DFT results

formula	space group	case	method	remark	result	measured
Ga2Al5Sb7	I-4m2	neutral Sb vacancy (site 4 of 4), 28-atom cell, from the pure elements	DFT (PBEsol)	-	E_form 2.87 eV	-
BiRb2CsF6	R3, #146	neutral point defect H_{i}, 40-atom cell	r2SCAN meta-GGA	doubtful	net magnetic moment of the simulation cell (spin only) 0.001 μB; max. atomic spin moment m_s 0.000 μB	-
tetragonal zircon BiVO4	I41/amd	(100) surface, 3.7 Å film	HSE06 hybrid DFT	-	average nearest-neighbor distance ⟨d_NN⟩ 1.780 Å; slab thickness between the outermost nuclei 2.600 Å; minimum nearest-neighbour distance 1.694 Å	-
InAu2Ni	I4/mmm, #139	(100) facet, 4.0 Å film	DFT-LDA	-	density of states within about 0.2 eV of the Fermi energy 0.621 states/eV per atom	-
Zn3Cd2Mg3O8	Cm, #8	neutral point defect Va_{Zn} (site 3 of 3), 32-atom cell, from the pure elements	r2SCAN meta-GGA	-	E_form 6.40 eV	-
ZnAg2La3	P4/mmm, #123	-	PET-OMAD-S (machine-learned potential)	doubtful: it relaxed to a cell whose proportions differ from the given one's by over 8%	bulk modulus K 51 GPa	-
Hf5S8Se2	P3m1, #156	point defect As_{S} (site 6 of 8), 1 in 24	r2SCAN meta-GGA	-	calculated HOMO-LUMO energy gap ΔE_HL 0.000 eV	-
PdPtTe2Se2	P2_1/c, #14	(010) facet, 6.5 Å film	TASK	-	IP 5.23 eV	-
BaLaZn2Si2	P-3m1	(11-20) surface, 8.5 Å film	r2SCAN+SOC	-	calculated VBM–CBM gap 0.00 eV	-
In2Pd9La	P4/mmm, #123	point defect Mg_{In}, 1 in 4	TM	doubtful: it includes the strain energy of another functional's geometry	substitution energy E_sub 0.31 eV	-
Pt4S3Se5	-	point defect Bi_{Pt} (site 4 of 4) in a sheet, 25% Bi	DFT-LDA	-	calculated HOMO-LUMO energy gap ΔE_HL 0.000 eV	-
TaNb2Mo3	Pmma	(100) surface, 9.1 Å film	HSE12s+SOC	doubtful: it includes the strain energy of another functional's geometry	surface energy 2.76 J/m2	-
PdAg5Sn2	P3m1	(11-20) surface, 7.7 Å film	DFT (PBEsol)	-	surface energy 0.75 J/m2	-
Na2Ge2BiSbTe6	Cm, #8	-	DFT (PBEsol)	-	alloy formation enthalpy from the P3m1 parent compounds NaGeBiTe3 and NaGeSbTe3 0.489 meV atom⁻¹	-
Rh5Sc2P2	P4/mmm, #123	neutral point defect Sc_{i}, 36-atom cell	HSE06 hybrid DFT	-	density of states within about 0.4 eV of the Fermi energy 0.334 states/eV per atom	-
Pb4SSe2Te	Cmmm, #65	point defect As_{Se}, 1 in 8	HSE06 hybrid DFT	-	calculated largest spacing between adjacent energy levels near the Fermi level 0.568 eV; calculated HOMO-LUMO energy gap ΔE_HL 0.000 eV	-
Al2MgO4 spinel	-	point defect Sr_{Mg}, 1 in 8	r2SCAN meta-GGA	doubtful	substitution energy E_sub 2.13 eV	-
scheelite-type LuVO4	I41/a	Sb substituting for V, 1 in 4	HSE06 hybrid DFT	-	lattice parameter a 5.026 Å; length of lattice vector c 11.02 Å; avg. dopant–NN distance (4 neighbors) 1.871 Å; relative variation of the volume per atom 2.027 %	-
MgB2F8	C2/m, #12	2D sheet, 1 layer	rVV10	-	E_form -3.10 eV atom⁻¹	-
double perovskite TaAlSr2O6	-	-	MS0	-	calculated largest spacing between adjacent energy levels near the Fermi level 3.999 eV; calculated HOMO-LUMO energy gap ΔE_HL 3.999 eV	-
FeKAs	P4/nmm, #129	(100) facet, 3.8 Å film	DFT (PBEsol)	-	workfunction 2.30 eV	-
Ir2TiCaGe	I-4m2, #119	(100) facet, 6.0 Å film	r2SCAN meta-GGA	-	density of states within about 0.2 eV of the Fermi energy 0.515 states/eV per atom	-
NiPd2	I4/mmm, #139	(100) facet, 5.4 Å film	HSE06 hybrid DFT	-	calculated VBM–CBM gap 0.00 eV	-
m-ZrO2	-	point defect Ce_{Zr}, 1 in 8	DD-PBE0	-	calculated largest spacing between adjacent energy levels near the Fermi level 4.338 eV; calculated HOMO-LUMO energy gap ΔE_HL 4.338 eV	undoped ZrO2 (P21/c): band gap 5.5 eV